Calculated properties

Compound & Symmetry & Case & Functional & Remark & Result & measured \\
\hline
HgNa3F6 & R3, #146 & under 12 GPa & DFT (r2SCAN) & - & V/N 11.7 Å³/atom & - \\
C4N6 & Cmce, #64 & under 4 GPa & r2SCAN+D3(BJ) & without LO-TO splitting & highest optical phonon frequency at Γ 2364 cm-1 & - \\
SrScNiAs2 & I-4m2 & - & DFT (r2SCAN) & without LO-TO splitting & highest optical phonon frequency at Γ 309 cm-1 & - \\
delafossite YCuO2 & R-3m & - & EV93 & - & median of the optical transition energies 6.543 eV & - \\
Mo2Ti & Cmcm, #63 & - & PET-OMAD-S (machine-learned potential) & - & V/N 15.3 Å³/atom & - \\
Cu2BaGeS4 & P3_121, #152 & under 2 GPa & DFT (r2SCAN) & - & volumetric change -2.879 % & - \\
MgBiO3 & R-3 & -2% biaxial strain in the (10-10) plane & DFT (PBEsol) & - & V/N 13.2 Å³/atom & - \\
CsRbLi2Hg2Se4 & Cmm2 & - & DFT (PBEsol) & - & V/N 28.6 Å³/atom & - \\
ordered Ga0.5Al1.5NSb & Cmm2, #35 & - & r2SCAN+D3(BJ)+SOC & - & ΔE_f -0.39 eV per atom & - \\
CaNaP & P4/nmm, #129 & - & rMGGAC & doubtful & average electron effective mass 0.40 m0 & - \\
AlB2-type CaSi2 & P6/mmm & at 5 GPa & DFT (PBEsol) & - & V/N 18.4 Å³/atom & CaSi2 (P-3m1) at ambient pressure: volume = 22.25 Å³/atom (diffraction) \\
SnPbAg2Cl6 & R3, #146 & - & N12-SX & - & harmonic mean of the directional hole effective masses 1.230 m0 & - \\
TiYBr6 & R3, #146 & - & DFT (LDA) & - & DOS within ~0.4 eV of E_F 0.539 states/eV per atom; spin polarization P close to the Fermi level 89.09 %; maximum local spin moment 0.875 μ_B & - \\
Mg3PBr3 & Pm-3m, #221 & - & hybrid DFT (HSE06) & - & V/N 22.7 Å³/atom & - \\
Ag2Au3Zn & P4/mmm & - & DFT (r2SCAN) & - & density 14.37 g/cm^3; mean nearest-neighbor separation 2.815 angstrom; a 2.908 angstrom; unit-cell edge length c 11.91 angstrom; mean first-shell distance at the Au site 2.912 angstrom & - \\
LiCd2InTe2Se2 & Fmm2 & - & optB88-vdW & - & compression modulus 34 GPa & - \\